First-principles data

compound & space group & system & lab value & functional & remark & result \\
\hline
Ge3N4 & I-43d & - & - & PBE & - & calculated band gap 1.6 eV \\
perovskite SrSnO$_{3}$ & Pnma, No. 62 & +2% uniaxial strain along [010] & unstrained SrSnO3 (Pnma): volume = 13.07 Å³/atom (diffraction) & PBE+D3 & - & volume per atom 14 Å3/atom \\
Ti$_{2}$CO$_{2}$ & I$\bar{4}$m2, No. 119 & - & - & PBE+D3(BJ) & without LO-TO splitting & highest optical phonon frequency at Γ 723 cm-1 \\
perovskite-type RbNbO$_{3}$ & Amm2, No. 38 & -4.5% biaxial strain in the (001) plane, other dimensions held & - & PBE & - & strain energy E$_{s}$ 54.93 meV per atom; mean in-plane stress σ$_{∥}$ (positive = tensile) -14.65 GPa \\
ScBi$_{3}$O$_{6}$ & R3, No. 146 & - & - & WC & doubtful: it includes the strain energy of another functional's geometry & heat of formation -1.8 eV atom⁻¹ \\
HgBe$_{3}$S$_{2}$Se$_{2}$ & P3m1, No. 156 & - & - & WC & - & heat of formation -0.7 eV atom⁻¹ \\
Fe$_{4}$Co$_{5}$Ni & P4/mmm, No. 123 & +3% uniaxial strain along [100] & - & PBEsol & - & volume per atom 11 Å3/atom \\
FeCoNi$_{2}$B$_{4}$ & Pm, No. 6 & - & - & LDA & - & volume per atom 7 Å3/atom \\
NbCo$_{2}$Pt & P4/mmm, No. 123 & on the lattice of NbCo2Ni & - & PBEsol & - & magnetic moment 0.1 μB/atom \\
SrMg$_{2}$N$_{2}$ & P$\bar{3}$m1, No. 164 & -3.6% biaxial strain in the (0001) plane, other dimensions held & - & LDA & - & calculated direct gap E$_{g}$,dir 1.948 eV \\
In7AlP6Sb2 & Pm & - & - & BLYP & - & volume per atom 30 Å3/atom \\
KNaSbNbO$_{6}$ & F$\bar{4}$3m, No. 216 & - & - & PBE & without LO-TO splitting & highest optical phonon frequency at Γ 850 cm-1 \\
diamond-cubic Ge & - & at 8 GPa & Ge (Fd-3m) at ambient pressure: bulk modulus = 77 GPa (experimental reference value) & GFN1-xTB (tight binding) & - & compression modulus 109 GPa \\
GeSiC2 & P-4m2 & - & - & PBE & - & lattice constant a 3.177 Å; cell parameter along the c axis 4.486 Å; D$_{calc}$ 4.574 g/cm³; mean nearest-neighbor separation 1.927 Å; minimum first-shell coordination distance d$_{min}$ of Si 1.908 Å; longest Si–neighbour distance in the first coordination sphere 1.908 Å \\
ordered Cs$_{0.5}$Li$_{0.5}$NbO$_{3}$ & R3m, No. 160 & - & - & MACE-MPA-0 (machine-learned potential) & - & wavenumber of the lowest-lying optical phonon at the Brillouin zone centre (negative if imaginary) 101.5 cm-1 \\
FeCo2NiB2 & Cm & - & - & PET-OMat-S (machine-learned potential) & - & heat of formation -0.3 eV atom⁻¹ \\
MgCdZn2S4 & Pm & +3% biaxial strain in the (001) plane & - & PBE & - & orientationally averaged effective hole mass (harmonic average) 0.425 m_0; strain energy E$_{s}$ 12.39 meV per atom; mean in-plane stress σ$_{∥}$ (positive = tensile) 3.049 GPa \\
ZrCuAl$_{4}$ & Cmme, No. 67 & - & - & PBE & - & calculated band gap 0.0 eV \\
LiLu4GaS8 & F-43m & - & - & LAK & - & effective mass of electrons 0.34 m_0 \\
ThAu & Cmcm, No. 63 & +3% biaxial strain in the (001) plane & - & r2SCAN & - & longest Au–neighbour distance in the first coordination sphere 3.392 Å; out-of-plane strain ε$_{⊥}$ for the (001) orientation -3.743 % \\
Cs2SnGeCl6 & P4/mmm & - & - & r²SCAN+D3(BJ) & - & calculated band gap 0.4 eV \\
CsGeI$_{3}$ & P4/mbm, No. 127 & - & CsGeI3 (R3m): volume = 42.79 Å³/atom (293 K, diffraction) & PET-OMat-S+D3(BJ) (machine-learned potential) & - & volume per atom 41 Å3/atom \\
4H-SiC & - & -1% biaxial strain in the (11-20) plane & unstrained SiC (4H, P63mc): band gap = 3.2 eV (indirect) & PBE0@PBE & - & calculated band gap 3.8 eV \\
IrCoSi$_{4}$ & R$\bar{3}$m, No. 166 & at 1.5 GPa & - & SCAN & - & calculated band gap 0.0 eV \\